Calculated properties

With PBEsol, we obtain for cubic AuAl3 (space group Fm-3m) (on the lattice of AuGa3) an average Fermi velocity of 10.53 10⁵ m/s.

Calculations on a sheet of Hf2ZrSnS8 (on the lattice of Hf2TiSnS8) with PBEsol yield a valence band maximum below the vacuum level of 6.31 eV.

Calculations on Ta3NbC4 (space group Pmm2) (+1.5% uniaxial strain along [001]) with PBE yield a density of states within about 0.2 eV of the Fermi energy of 0.857 states/eV per atom, an E_strained − E_unstrained of 3.466 meV atom⁻¹ and a σ (uniaxial, tension positive) of 6.414 GPa.

Calculations on tetragonal CdSnO2 (space group P4/nmm) (at 3 GPa) with GLLB-SC yield a hole effective mass mh* harmonically averaged over directions of 0.751 mₑ.

Calculations on Mg2NCl (space group R-3m) (+3% shear strain between [11-20] and [1-100]) with PET-OMAD-S (machine-learned potential) yield an E_strained − E_unstrained of 3.251 meV atom⁻¹ and a shear component of the stress tensor of 2.526 GPa.

Experimentally, SrSi2 (P4132) has a Debye temperature of 380 K (polycrystal, from elastic constants, quoted from Hashimoto et al.). With PBEsol, we obtain for cubic strontium disilicide a polycrystalline longitudinal sound velocity of 5.435 km s⁻¹, a polycrystalline shear wave velocity of 2.950 km s⁻¹ and a Debye temperature from elastic wave velocities of 345.3 K.

With PBE, we obtain for rhombohedral LaLuAl2O6 (space group R32) (+3% biaxial strain in the (0001) plane) a hole effective mass mh* harmonically averaged over directions of 0.913 mₑ and an average in-plane stress (σxx + σyy)/2 (tensile > 0) of 12.31 GPa.

With MACE-MPA-0 (machine-learned potential), we obtain for monoclinic MnFe4Pt5 (space group P2/m) (remark: not the ground state) a bulk modulus B0 of 190 GPa.

Calculations on Ti2TaCo6Pt3 (space group Pmm2) with EAM (force field) yield a volume of 13.5 Å³ per atom.

Calculations on orthorhombic Fe3NiB2 (space group Cmcm) (+1% biaxial strain in the (001) plane) with PBEsol yield a magnetization M of 0.92 μ_B/atom.

Calculations on rhombohedral ScBi2AlO6 (space group R3) (+2% biaxial strain in the (0001) plane) with SevenNet-l3i5 (machine-learned potential) yield an E_strained − E_unstrained of 9.209 meV atom⁻¹ and an average in-plane stress (σxx + σyy)/2 (tensile > 0) of 5.596 GPa.

With SevenNet-0 (machine-learned potential), we obtain for trigonal MgCd3Se2Te2 (space group P3m1) a C44 of 10.08 GPa, a Hill-averaged Poisson ratio of 0.371, a polycrystalline longitudinal sound velocity of 3.220 km s⁻¹, a polycrystalline shear wave velocity of 1.457 km s⁻¹ and a Debye temperature from elastic wave velocities of 153.5 K.

With PBE, we obtain for cubic CuIn (space group Pm-3m) (remark: doubtful) an average Fermi velocity of 11.07 10⁵ m/s.

Calculations on rhombohedral PbSnSTe (space group R3m) (at 0.5 GPa) with PET-OMAD-S (machine-learned potential) (remark: without LO-TO splitting) yield an ω_max(Γ) of 166 cm-1.

With HSE06, we obtain for trigonal GeSc4Te7 (space group P-3m1) a theoretical E_gap of 1.13 eV.

With MACE-MPA-0 (machine-learned potential), we obtain for cubic zirconium(IV) nitride (space group I-43d) a volume of 16.4 Å³ per atom.

In the lab, ZnO (P63mc) shows a band gap of 3.3 eV (298 K). Calculations on wurtzite zinc(II) oxide with HSE06@PBE yield a theoretical minimum direct band gap of 2.670 eV.

Calculations on trigonal zinc silicon nitride (space group P3m1) (at 9 GPa) with PBE yield a volume of 10.3 Å³ per atom.

With LDA, we obtain for orthorhombic IrNiGeSi (space group Pmc21) (+3.6% uniaxial strain along [001]) a volume of 13.5 Å³ per atom.

With rev-vdW-DF2, we obtain for hexagonal ScNbN2Cl2 (space group P-6m2) (remark: without LO-TO splitting) an ω_max(Γ) of 686 cm-1.

With rVV10, we obtain for trigonal ordered In0.25Ga0.75Te (space group P3m1) (+4.5% biaxial strain in the (0001) plane) (remark: doubtful) a density of states within about 0.2 eV of the Fermi energy of 0.042 states/eV per atom.

With rigid-ion Morse (force field), we obtain for cubic manganese chromite (space group F-43m) (+2% biaxial strain in the (001) plane, other dimensions held) an E_strained − E_unstrained of 9.458 meV atom⁻¹ and an average in-plane stress (σxx + σyy)/2 (tensile > 0) of 6.602 GPa.

With PET-OMat-S (machine-learned potential), we obtain for trigonal TaSi4C5 (space group P3m1) a bulk modulus B0 of 202 GPa.

Experimentally, LaTe (Fm-3m) has a volume of 33.22 Å³/atom (diffraction). With PBEsol, we obtain for rock-salt lanthanum monotelluride (space group Fm-3m) a volume of 32.6 Å³ per atom.